Within r2SCAN, Lu3ScS4 (Pm-3m) is found to have a lowest optical phonon at the zone centre (negative if imaginary) of 71.52 cm⁻¹.
Within PBE, CrSe2O6 (P2_1/c) is found to have a net magnetic moment of 0.2 μB per atom.
Experiment gives unstrained SnO2 (P42/mnm) a volume of 11.92 Å³/atom (diffraction). Within MACE-MPA-0 (machine-learned potential), rutile SnO2 (P42/mnm) (+1% biaxial strain in the (001) plane) is found to have a volume of 13 Å³ per atom.
Within PBEsol, wurtzite SiGe (P6_3mc) is found to have a mean electron effective mass of 0.27 electron masses.
Within PBE+U, MgZnW2O8 (P2) is found to have a mean electron effective mass of 1.73 electron masses.
K2NiF4-type SRO214 (+2% uniaxial strain parallel to [100]) was studied in LDA, where its density of states within about 0.2 eV of the Fermi level equals 0.517 states/eV per atom and its largest spin moment on one atom equals 0.001 μB.
Within LAK, GeSi2 (Imm2) is found to have a formation energy of 0.0 eV per atom.
Experiment gives unstrained TiO2 (anatase, I41/amd) a highest zone-centre phonon of 639 cm⁻¹ (powder, Raman). Within r2SCAN+D3(BJ), anatase titanium(IV) oxide ((001) biaxial strain, ε_∥ = +2%, ε_⊥ = 0) (remark: without LO-TO splitting) is found to have a highest zone-center phonon frequency of 583 cm⁻¹.